First-principles data

| Formula | Symmetry | System | Theory | Remark | Result | experimental value |
|---|---|---|---|---|---|---|
| Mn2AlZn | P4/mmm, No. 123 | - | PBEsol | without LO-TO splitting | top optical phonon 361 cm-1 | - |
| NbGeC2 | P3m1, No. 156 | -1% equibiaxial strain in (0001) | PBEsol | - | volume 13 Å³/atom | - |
| AlSCl | P21/m, No. 11 | - | PBEsol+D3 | - | shear modulus (Hill average) 12.85 GPa; Young's modulus (Hill average) 32.54 GPa; Poisson's ratio (Hill average) 0.266 | - |
| CuPdAu7 | P-31c | - | TM | doubtful: it includes the strain energy of another functional's geometry | energy relative to the P312 order 2.308 meV/atom | - |
| InSeO3Cl | P21/m | - | SevenNet-0 (machine-learned potential) | - | lowest optical phonon at the zone centre (negative if imaginary) 49.77 cm⁻¹ | - |
| PuGa | P4/mmm, No. 123 | - | LDA | not the ground state | volume 19 Å³/atom | - |
| Pt3AgCu4 | P2/m, No. 10 | - | PBEsol | - | lattice constant a 5.415 Å; lattice constant b 2.730 Å; lattice constant c 7.338 Å; density 14.50 g/cm³; mean distance to the nearest neighbour 2.600 Å; β of the conventional cell 90.39 ° | - |
| SnSe | P21/m, No. 11 | [100] axis strained uniaxially by -1% | r2SCAN+rVV10 | - | volume 27 Å³/atom | unstrained SnSe (Fm-3m): volume = 27.27 Å³/atom (diffraction) |
| BaPb2P2O8 | R3m, No. 160 | - | LAK | - | mean electron mass 0.92 m_e | - |
| Al3N2As | I-4m2, No. 119 | +1.5% biaxial strain parallel to (001), zero out-of-plane strain | r2SCAN+D4 | - | density of states within about 0.2 eV of the Fermi level 0.040 states/eV per atom | - |
| BaRuPF | P4/nmm | +1% uniaxial strain along [100] | PET-MAD-S 1.6 (machine-learned potential) | - | volume 20 Å³/atom | - |
| Ba4SbTe2I | I4/mmm | - | GW (G0W0 from r2SCAN) | - | calculated band gap 1.6 eV | - |
| A15 Zr3Sn | - | - | LDA | - | density of states within about 0.2 eV of the Fermi level 1.396 states/eV per atom | - |
| Fe2Mn | C2/m, No. 12 | uniaxially strained by +3% along [010], zero transverse strain | HSE06 | - | density of states within about 0.4 eV of the Fermi level 0.415 states/eV per atom; largest spin moment on one atom 3.502 μB | - |
| In3GaSb4 | I-42m | - | PET-OMat-S (machine-learned potential) | - | bulk modulus 37 GPa | - |
| CsMg2Sn2As3 | Pmmm, No. 47 | - | HSE06 | - | calculated band gap 0.0 eV | - |
| C12H12N2Te2 | P-1, No. 2 | [001] axis strained uniaxially by -1.5% | PET-OMAD-S+D3(BJ) (machine-learned potential) | - | volume 11 Å³/atom | unstrained C12H12N2Te2 (P-1): volume = 11.63 Å³/atom (93 K, diffraction) |
| Cd9Li | Pmmm, No. 47 | - | HISS | - | calculated band gap 0.0 eV | - |
| MoPSb | Cmc21, No. 36 | -1.6% equibiaxial strain in (100) | r2SCAN | - | density of states within about 0.2 eV of the Fermi level 0.208 states/eV per atom; energy relative to the unstrained cell 8.666 meV/atom; mean in-plane stress, positive in tension -4.843 GPa | - |
| Ta4V5 | I4/mmm | - | r2SCAN | - | lattice constant a 9.453 Å; lattice constant c 3.116 Å; density 11.67 g/cm³; mean distance to the nearest neighbour 2.638 Å | - |
| Ti3NiS6 | R-3, No. 148 | [1-100] axis strained uniaxially by -3% | PBEsol+DMFT | - | largest lasting moment of a d shell in the paramagnet 0.307 μB; largest instantaneous moment of a d shell 1.506 μB; mass enhancement of the quasiparticles 1.434 | - |
| Ag2SnSiTe4 | P1, No. 1 | [010] axis strained uniaxially by +4.5% | r2SCANh | - | calculated band gap 0.7 eV | - |
| YNiIn | C2/m, No. 12 | - | r2SCAN | - | volume 21 Å³/atom | - |
| Na2MnF4 | Fmmm, No. 69 | - | PBEsol | - | mean electron mass 0.57 m_e | - |